Computed values

* tetragonal bismuth oxyselenide [#139]: HSE06@PBE calculated band gap 1.20 eV
* zinc blende SnGe, -1% biaxial strain in the (110) plane: DFT-PBE calculated band gap 0.00 eV
* monoclinic LaScSi$_{2}$O$_{7}$ [#5], +2.4% biaxial strain in the (010) plane: DFT-PBEsol calculated band gap 4.40 eV
* rhombohedral HgZnSeTe [#160], -2% uniaxial strain along [0001]: PBE0 calculated band gap 1.09 eV
* hexagonal B$_{2}$NP [#187]: optB88-vdW calculated band gap 0.52 eV
* InBP2 [R3m], at 4.5 GPa: DFT-PBE calculated band gap 0.00 eV
* trigonal Mg$_{2}$STe [#156]: PBEsol0 calculated band gap 2.92 eV
* SnGeS2Se2, sheet, -1% uniaxial strain along a shortest lattice vector: DFT (r2SCAN) calculated band gap 0.51 eV
* rhombohedral zinc germanium dinitride [#160], -1.6% biaxial strain in the (0001) plane: WC calculated band gap 0.00 eV; vs experiment: unstrained ZnGeN2 (Pna21): band gap 3.2 eV (powder, diffuse reflectance at room temperature)
* chalcopyrite copper gallium ditelluride, +0.8% biaxial strain in the (001) plane: PBE0 calculated band gap 1.69 eV; vs experiment: CuGaTe2 (I-42d): band gap 1.24 eV (300 K, p-type)
* trigonal Sn$_{4}$C$_{3}$Ge [#156], +1.5% uniaxial strain along [0001], other dimensions held: DFT (LDA) calculated band gap 0.00 eV
* orthorhombic Ga$_{3}$Al$_{3}$P$_{4}$As$_{2}$ [#25], +2% uniaxial strain along [010], other dimensions held: DFT-PBEsol calculated band gap 1.17 eV
* rhombohedral HfZr$_{3}$O$_{8}$ [#166]: DFT-PBE calculated band gap 3.36 eV
* rhombohedral Al$_{6}$N$_{5}$As [#155], at 4.5 GPa: HSE06@PBE calculated band gap 1.52 eV
* Mg3Cd3S5Se [P3m1]: HSE06@PBE calculated band gap 2.53 eV
* hexagonal germanium carbide [#194], started as P63/mmc: hybrid DFT (HSE06) calculated band gap 1.67 eV